Computed values

PBEsol gives KCdCO<sub>3</sub>F (space group No. 187) (at 6 GPa) a cell volume per atom of 13.0 Å3/atom. When KCdCO3F (P-6m2) at ambient pressure is measured, the volume is 14.44 Å³/atom (293 K, diffraction).